Calculated properties

Formula & Space group & Case & Functional & Remark & Result & observed \\
\hline
CsYHgSe3 & Cmcm & on the r2SCAN+rVV10 structure & G₀W₀@PBE & - & theoretical min. direct gap 2.58 eV & optical gap 2.54 eV (orthorhombic, single crystal, (001) face) \\
CdI2-type CoBr2 & - & on the r2SCAN+U+rVV10 structure & r2SCAN+U+rVV10 with independent particles and G0W0's gap, at long wavelengths & - & refr. index 2.09; linear birefringence 0.0681 & - \\
hexagonal LaBr3 & P63/m & - & GGA-PBE & - & theoretical min. direct gap 3.02 eV & band gap 5.9 eV \\
Nb2CAs MAX phase & P6_3/mmc & - & HSEsol & - & cell parameter a 3.294 Å; unit-cell edge length c 11.795 Å & a = 3.31, c = 11.9 Å (MAX phase) \\
RbCoF3 & Pm-3m & - & HSE06 hybrid DFT & - & mean atomic volume 14.2 A^3/atom & - \\
BaSnS2 & P2_1/c & on the r2SCAN+rVV10 structure & DD-r2SCANH with spin-orbit coupling & - & theoretical min. direct gap 2.91 eV & band gap 2.4 eV (monoclinic) \\
Na2W2O7 & Cmce & - & revPBE & - & ε_s 10.1 & static permittivity 8.1 (ceramic, microwave frequency) \\
CaF2 & Fm-3m & - & GGA-PBEsol & - & ΔH_f -3.95 eV/atom & formation enthalpy -1219.6 kJ/mol (fluorite, 298.15 K) \\
MoF5 & C2/m & - & B3LYP & it relaxed far from the starting structure & theoretical min. direct gap 2.81 eV & - \\
Na3WO4Cl & P4/nmm & - & AM05 & - & mean atomic volume 17.1 A^3/atom & volume 16.83 Å³/atom (293 K, diffraction) \\
K3SmGa3B12S12I & P6322 & - & optB86b-vdW & - & mean atomic volume 20.8 A^3/atom & volume 21.05 Å³/atom (293 K, diffraction) \\
RhSi & P2_1/c & - & AM05 & - & ΔH_f -0.93 eV/atom & RhSi (P213): formation enthalpy -122.17 kJ/mol \\
orthorhombic CrB & - & - & MS2 & - & mean atomic volume 8.2 A^3/atom & volume 8.50 Å³/atom (diffraction) \\
UB2 & P6/mmm & - & optB88-vdW & - & ΔH_f -0.58 eV/atom & formation enthalpy -39.3 kcal/mol (298 K) \\
CeOs4P12 & Im-3 & - & r2SCAN+rVV10 & - & isotropic shear modulus 133 GPa; effective isotropic Young modulus Y 323 GPa; effective isotropic Poisson ratio 0.220; c11 374 GPa; c12 102 GPa; c13 102 GPa & - \\
monoclinic TaNi3 & - & - & B3LYP & - & spin moment per Ni atom 0.00 Bohr magnetons & - \\
BiMn2O5 & Pbam & - & PBE+U & - & spin moment per Mn atom 3.40 Bohr magnetons & - \\
Gd5Si3 & P6_3/mcm & - & B3LYP & - & cell parameter a 8.676 Å; unit-cell edge length c 6.488 Å & a = 8.513, c = 6.421 Å (diffraction) \\
Mn3B4 & Immm & - & rVV10 & - & net magnetization 0.29 μ_B/atom & - \\
CsLu7Se11 & Cmce & - & MS2 & - & mean atomic volume 28.1 A^3/atom & volume 28.19 Å³/atom (293 K, diffraction) \\
Y3Sc2Al3O12 garnet & - & - & B3LYP & - & ΔH_f -3.79 eV/atom & - \\
zinc-blende AlAs & F-43m & - & PET-OMat, harmonic, on a structure that the potential relaxed and DFT didn't & - & TO phonon frequency at Γ 348 1/cm & zone-centre TO phonon 363 cm⁻¹ (zincblende, 300 K) \\
PbFe12O19 & P6_3/mmc & - & B3LYP & - & ΔH_f -1.74 eV/atom & - \\
DyAs & Fm-3m & - & r2SCAN0 & - & ΔH_f -1.92 eV/atom & formation enthalpy -78.1 kcal/mol (NaCl structure) \\
RbFeMo2O8 & P-3m1 & - & revPBE+D3 & D3 may have made this false & mean atomic volume 18.2 A^3/atom & - \\
Cs2CuCl4 & Pnma & - & r2SCAN+D4 & - & net magnetization 0.14 μ_B/atom & Cs2CuCl4 (tetragonal layered, I4/mmm): saturation moment per atom 0.1557 μB (in the basal plane, 2 K, SQUID magnetization) \\
AgBiP2Se6 & R-3 & - & HSE06+D3 & - & mean atomic volume 24.1 A^3/atom & volume 25.30 Å³/atom (293 K, diffraction) \\
VMoO5 & P4/n & - & MS2 & - & cell parameter a 6.613 Å; unit-cell edge length c 4.355 Å & a = 6.608 Å \\
Ti3GeC2 & P6_3/mmc & - & r2SCAN+rVV10 & - & mean atomic volume 12.2 A^3/atom & - \\
scheelite-type BaWO4 & I4_1/a & - & HSEsol & without LO-TO splitting & maximum zone-center phonon frequency (no LO-TO splitting) 969 1/cm & highest zone-centre phonon 925 cm⁻¹ (spontaneous Raman) \\
Sr2AlNbO6 & Fm-3m & - & DFT-LDA & - & mean atomic volume 11.4 A^3/atom & - \\
rock-salt CsF & - & - & GGA-PBE & - & electronic contribution to the dielectric constant 2.29 & electronic permittivity 2.16 \\